r2SCAN+D3(BJ) gives a neutral vacancy on the Br sublattice (VBr) (next to 8 Br, 2 La, 1 Na and 1 Sr) in trigonal NaSrLaBr$_6$ (P3) (27-atom host supercell) a calculated maximum gap around the Fermi energy of 3.352 eV and a calculated occupied-unoccupied gap of 0.288 eV. LC-ωPBE predicts that rhombohedral KNa$_2$AsI$_6$ (R3) has a calculated maximum gap around the Fermi energy of 7.957 eV and a calculated occupied-unoccupied gap of 7.957 eV. RS-DDH predicts that a neutral vacancy on the Ge sublattice (VGe) in orthorhombic ZrGe$_2$Si$_3$N$_8$ (Imm2) (28-atom host supercell) (remark: doubtful: the moment doesn't fit the electron count, so bands are partly filled on this k-mesh) has a calculated maximum gap around the Fermi energy of 1.389 eV, a calculated occupied-unoccupied gap of 0.000 eV, a total spin moment per cell of 0.750 μB and a maximum local spin moment of 0.541 μB. PBEsol predicts that Pb on the Al site (PbAl) in monoclinic GaAlS$_2$Se (Cm) (substituted fraction x = 1/6) has a calculated maximum gap around the Fermi energy of 1.316 eV and a calculated occupied-unoccupied gap of 0.000 eV. MS-PBEl gives rock-salt cadmium sulphide (Fm$\bar{3}$m) a calculated maximum gap around the Fermi energy of 0.549 eV and a calculated occupied-unoccupied gap of 0.549 eV. Measurements on CdS (hexagonal, P63mc) find a band gap of 2.42 eV. revPBE0 gives Li3PS4 (Pmn21) a calculated maximum gap around the Fermi energy of 4.784 eV and a calculated occupied-unoccupied gap of 4.784 eV. HSE06 predicts that Mg on the Si site (MgSi) in beta-strontium orthosilicate (P2$_1$/c) (substituted fraction x = 1/4) has a calculated maximum gap around the Fermi energy of 3.299 eV, a calculated occupied-unoccupied gap of 2.134 eV, a total spin moment per cell of 2 μB and a maximum local spin moment of 0.670 μB. DD-PBE0 predicts that a neutral C-on-Sn antisite in SnSi5C6 (Pmm2) (72-atom cell) has a calculated maximum gap around the Fermi energy of 1.983 eV and a calculated occupied-unoccupied gap of 1.983 eV. DSH predicts that Ba₄CeMn₃O₁₂ (R3̄m) (remark: not the ground state) has a calculated maximum gap around the Fermi energy of 4.441 eV, a calculated occupied-unoccupied gap of 4.441 eV and a maximum local spin moment of 3.228 μB. DD-r2SCANH predicts that ReO3-type aluminium fluoride has a calculated maximum gap around the Fermi energy of 14.74 eV and a calculated occupied-unoccupied gap of 14.74 eV. When AlF3 (R-3c) is measured, the band gap is 11.0 eV (approximate value). r2SCAN predicts that orthorhombic MgZnO$_2$ (Cmmm) has a calculated maximum gap around the Fermi energy of 2.547 eV and a calculated occupied-unoccupied gap of 2.547 eV. Measurements on Mg0.5Zn0.5O (alloy) find a band gap of 4.5 eV (film). PBEsol predicts that B on the Ga site (BGa) in zinc-blende gallium nitride (F$\bar{4}$3m) (substituted fraction x = 1/16) has a calculated maximum gap around the Fermi energy of 1.873 eV and a calculated occupied-unoccupied gap of 1.873 eV. In the lab, undoped GaN (F-43m) shows a band gap of 3.28 eV. HSE06 gives Cd substituting for Ga (site 4 of 4) in Ga8P7As (Fmm2) (1 in 24) a calculated maximum gap around the Fermi energy of 2.056 eV and a calculated occupied-unoccupied gap of 0.000 eV. HSE06 gives tetragonal SrMg$_2$H$_6$ (P4/mmm) a calculated maximum gap around the Fermi energy of 3.738 eV and a calculated occupied-unoccupied gap of 3.738 eV. MS1 predicts that La2HfO5 (Cmcm) has a calculated maximum gap around the Fermi energy of 4.100 eV and a calculated occupied-unoccupied gap of 4.100 eV. HSE06 predicts that Ca on the Cu site (CaCu) in orthorhombic Cu$_2$ZnSiSe$_4$ (copper zinc silicon selenide) (Pmn2$_1$) (substituted fraction x = 1/8) has a calculated maximum gap around the Fermi energy of 1.427 eV and a calculated occupied-unoccupied gap of 0.000 eV. In experiments on Cu2ZnSiSe4 (Pmn21), the band gap is 2.35 eV (roughly, a direct gap, at room temperature, by electrolyte electroreflectance, on a single crystal). HSE06 predicts that tetragonal MgCd$_6$ZnSe$_8$ (I$\bar{4}$m2) (remark: doubtful) has a calculated maximum gap around the Fermi energy of 1.762 eV and a calculated occupied-unoccupied gap of 1.762 eV. HSE06 gives monoclinic In$_6$As$_5$Sb (C2) a calculated maximum gap around the Fermi energy of 0.357 eV and a calculated occupied-unoccupied gap of 0.357 eV. r2SCANh gives a neutral In-on-Ga antisite (site 2 of 3) in In4Ga3AlSb8 (Pm) (32-atom cell) a calculated maximum gap around the Fermi energy of 0.578 eV and a calculated occupied-unoccupied gap of 0.578 eV. HSE12s gives Pb on the Cd site (PbCd) in chalcopyrite cadmium germanium phosphide (substituted fraction x = 1/10) a calculated maximum gap around the Fermi energy of 0.808 eV and a calculated occupied-unoccupied gap of 0.808 eV. In experiments on undoped CdGeP2 (I-42d), the band gap is 1.8 eV (0 K). HSEsol predicts that neutral F in an interstitial position (F$_\text{i}$) in rhombohedral CdSbO$_3$ (R3) (30-atom host supercell) (remark: doubtful: the moment doesn't fit the electron count, so bands are partly filled on this k-mesh) has a calculated maximum gap around the Fermi energy of 0.356 eV, a calculated occupied-unoccupied gap of 0.000 eV, a total spin moment per cell of 0.777 μB and a maximum local spin moment of 0.251 μB. HSE06+D3(BJ) gives hexagonal Bi$_2$Ge$_3$O$_9$ (P6$_3$/m) a calculated maximum gap around the Fermi energy of 4.600 eV and a calculated occupied-unoccupied gap of 4.600 eV. HSE06 gives Al on the Si site (AlSi) (site 1 of 3) in rhombohedral Co$_2$MoSi$_3$ (R3m) (substituted fraction x = 1/12) a calculated maximum gap around the Fermi energy of 0.418 eV and a calculated occupied-unoccupied gap of 0.000 eV. r2SCAN predicts that a neutral Ga-on-Al antisite in InGa2AlAs4 (I-4) (32-atom cell) has a calculated maximum gap around the Fermi energy of 0.966 eV and a calculated occupied-unoccupied gap of 0.966 eV.